Calculated properties

compound & space group & system & theory & remark & result & expt. \\
\hline
niccolite (nickel arsenide) & - & +2% biaxial strain in the (10-10) plane & PBEsol & - & calculated band gap 0.00 eV & unstrained NiAs (niccolite, P63/mmc): band gap 0 eV (metallic, no gap) \\
LiNbO3-type magnesium metasilicate & - & - & PBE & - & θD from the mean sound velocity 960.0 K & MgSiO3 (Pbca): Debye temperature 732 K (single crystal, from elastic constants, mean sound speed from measured single-crystal elastic constants) \\
ZnSnBr₆ & R3̄, no. 148 & - & PET-OMat-S (machine-learned potential) & - & volume 29.8 A^3/atom & - \\
Au3Cu & Pm-3m & - & PBEsol & - & lowest ω_opt(Γ) (< 0 if imaginary) 87.29 1/cm & - \\
ordered Si₀.₅Ge₀.₅ & P3̄m1, no. 164 & +1.6% biaxial strain in the (11-20) plane & BLYP & without LO-TO splitting & top zone-centre optical mode 439 1/cm & Si0.5Ge0.5 (diamond-type random alloy, Fd-3m): highest zone-centre phonon 490 cm⁻¹ (film, 300 K, Raman scattering) \\
Ga6SSe2Te6 & - & sheet & PBE & - & density of states within about 0.2 eV of the Fermi energy 0.321 states/eV per atom & - \\
Rb₂Te (rubidium telluride) & P6₃/mmc, no. 194 & at 4.5 GPa & SCAN & - & hole conductivity effective mass (directional harmonic mean) 0.416 m_e & - \\
Hf3ZrO8 & Amm2 & - & r²SCAN & doubtful & hole conductivity effective mass (directional harmonic mean) 1.622 m_e & - \\
ZrW3Si8 & Amm2 & - & PBEsol & - & density of states within about 0.4 eV of the Fermi energy 0.434 states/eV per atom & - \\
In4N3P & P-43m & - & PET-OMAD-S (machine-learned potential) & - & bulk modulus K 107 GPa & - \\
C₅Si₉ & R3m, no. 160 & - & PBE & - & volumetric mass density 2.970 g/cm^3; average nearest-neighbor distance ⟨dNN⟩ 1.926 angstrom; lattice constant a 2.896 angstrom; unit-cell parameter c 72.23 angstrom; ⟨d⟩ from the C site to its 4 NNs 1.817 angstrom & - \\
ordered Ge₀.₅Sn₀.₅Se & P4mm, no. 99 & - & rev-vdW-DF2 & - & volumetric mass density 5.623 g/cm^3; average nearest-neighbor distance ⟨dNN⟩ 2.762 angstrom; lattice constant a 5.002 angstrom; ⟨d⟩ from the Se site to its 4 NNs 2.802 angstrom & - \\
Sn2SSe & R-3m & - & optB88-vdW & - & heat of formation -0.52 eV/atom & - \\
MgIrAs2 & R3m & - & PET-OMat-S (machine-learned potential) & without LO-TO splitting & top zone-centre optical mode 254 1/cm & - \\
HfSnO4 & P-3m1 & - & optB88-vdW & - & calculated smallest valence-to-conduction band gap at the same k-point 2.182 eV & - \\
ZrSnS₄ & Cmmm, no. 65 & - & WC & - & density of states within about 0.2 eV of the Fermi energy 0.099 states/eV per atom & - \\
Ni (nickel) & I4/mmm, no. 139 & - & PW91 & - & maximum site-projected spin moment 0.135 Bohr magnetons & Ni (fcc, Fm-3m): ordered moment 0.6 μB (for Ni, 0 K, neutron diffraction) \\
ordered InTe₀.₅S₀.₅ & Fmmm, no. 69 & -2% biaxial strain in the (100) plane & r²SCAN & doubtful: the gap is so narrow that the bands may be crossed or inverted & calculated band gap 0.05 eV & - \\
MnPbSTe & R3m, no. 160 & - & PBEsol & not the ground state & volume 24.2 A^3/atom & - \\
IrCu2Al & R3m & at 2.5 GPa & LDA & - & volume 12.2 A^3/atom & - \\
ordered Ge₀.₂₅Si₀.₇₅ & R3m, no. 160 & - & PBEsol & - & lowest ω_opt(Γ) (< 0 if imaginary) 91.30 1/cm & - \\
IrCo₂Ni & P4/mmm, no. 123 & - & r²SCAN & not the ground state & density of states within about 0.2 eV of the Fermi energy 0.984 states/eV per atom; mean carrier speed at the Fermi energy 3.283 10⁵ m/s; spin polarization P close to the Fermi level -48.39 %; maximum site-projected spin moment 2.006 Bohr magnetons & - \\
VOCl (vanadium(III) oxychloride) & - & 2D sheet, +2% biaxial strain in its plane & r²SCAN & - & magnetic moment 0.67 μB/atom & - \\
TaMo & Cmmm, no. 65 & +1.5% biaxial strain in the (100) plane & PBE & - & lowest ω_opt(Γ) (< 0 if imaginary) 162.6 1/cm & - \\